crystal  space group  case  functional  remark  theoretical energy gap [eV]  experimental value
ErPdSb  F-43m  -  DFT-HSE06  4f levels left out  0.42  band gap = 0.28 eV (polycrystal, Arrhenius slope of high-temperature resistivity)
GaTb4SbS9  #41  with r2SCAN cell and atomic positions  CAM-B3LYP  4f levels left out  5.92  band gap = 2.44 eV (orthorhombic)
ZnMn2As2  #164  with r2SCAN cell and atomic positions  G0W0@HSE06 with spin-orbit coupling  -  1.14  -
alpha-bismuth oxide  -  with r2SCAN cell and atomic positions  G0W0@PBE  -  3.37  band gap = 2.85 eV (α, monoclinic)
Zn3As2  P42/nmc  on the r2SCAN structure  G0W0@HSE06  -  0.80  Zn3As2 (α): band gap = 0.93 eV (298 K)
lead fluorobromide (PbBrF)  #129  -  DFT-HSE06  -  3.59  -
In(OH)3  R-3  on the r2SCAN structure  LC-ωPBE  -  10.22  In(OH)3 (Im-3): band gap = 5.17 eV
Ag2MoO4  Fd-3m  -  HSE06+D3  D3 may have made this false  3.66  optical gap = 3.38 eV (the highest of five samples, the lowest being 3.30 eV, at an unstated temperature, by diffuse reflectance, on a powder)